Calculated properties

| formula | space group | system | measured | functional | remark | result |
|---|---|---|---|---|---|---|
| BeTe | P4_2/mnm, no. 136 | +1% [110] uniaxial strain | unstrained BeTe (F-43m): density = 5.09 g/cm³ | r2SCAN | - | lattice constant a 6.900 angstrom; cell parameter along the c axis 4.008 angstrom; volumetric mass density 4.755 g/cm^3; mean nearest-neighbor separation 2.430 angstrom; shortest Be nearest-neighbour distance 2.428 angstrom; longest Be bond length in the first coordination shell 2.483 angstrom |
| Al5NbTi2 | Pmmm, no. 47 | - | - | MS-PBEl | - | V/N 16 A^3/atom |
| CrF6Rb | R-3, no. 148 | -3.6% isotropic strain within the (0001) plane | - | HSEsol | - | softest optical mode frequency at q = 0 (negative if unstable) -207.1 cm-1 |
| tetragonal AgInS2 | - | - | volume = 24.16 Å³/atom (diffraction) | HSE06 | - | V/N 25 A^3/atom |
| As2Cr3O2Sr2 | I-4m2, no. 119 | - | - | MACE-MPA-0 (machine-learned potential) | - | softest optical mode frequency at q = 0 (negative if unstable) -80.99 cm-1 |
| AlIn2N5Sc2 | R3m, no. 160 | - | - | r²SCAN+D3(BJ)-ATM | - | ΔEf -1.1 eV/atom |
| BrI7O2Te2 | P1, no. 1 | - | - | rVV10 | without LO-TO splitting | highest-frequency Γ mode without LO–TO splitting 761 cm-1 |
| Al3As2InSb2 | R3m, no. 160 | - | - | PBEsol | - | polycrystalline shear modulus in the Voigt-Reuss-Hill approximation 29.97 GPa; E_Hill 76.59 GPa; elastic tensor component C11 102.3 GPa; elastic tensor component C12 36.90 GPa; elastic tensor component C13 31.61 GPa |
| AgGa2NaS2Te2 | C2, no. 5 | - | - | PBEsol | doubtful | direction-averaged optical dielectric constant 7.853; static refractive index n(0) averaged over directions 2.802 |
| NiCoS2 | P-4m2 | +1.5% uniaxial strain along [100], other dimensions held | - | rVV10 | - | magnetic moment 0.0 μB/atom |
| CaTiN2 | Pmmn | - | volume = 13.41 Å³/atom (293 K, diffraction) | PBEsol | - | V/N 13 A^3/atom |
| Co3Mg4PtSb4 | P-43m, no. 215 | - | - | HSE06 | - | ΔEf -0.2 eV/atom |